compound & symmetry & functional & result & expt. \\
\hline
Be2BCN & P63/mmc & r2SCAN & r2SCAN-calculated ε_inf 5.66 & - \\
wulfenite (lead molybdate) & No. 88 & r2SCAN & cell volume per atom 15.0 Å^3/atom & volume = 14.90 Å³/atom (diffraction) \\
NiBaP2 & No. 63 & r2SCAN & ρ 3.42 g/cm3; decomposition energy ΔEd (compound minus competing phases) 190 meV/atom; cohesive energy Ec 4.12 eV/atom & - \\
Bi2Mg2Ca & No. 164 & r2SCAN & ρ 5.59 g/cm3; cohesive energy Ec 2.72 eV/atom & density = 5.8 g/cm³ (Al2CaSi2 type, direct density measurement) \\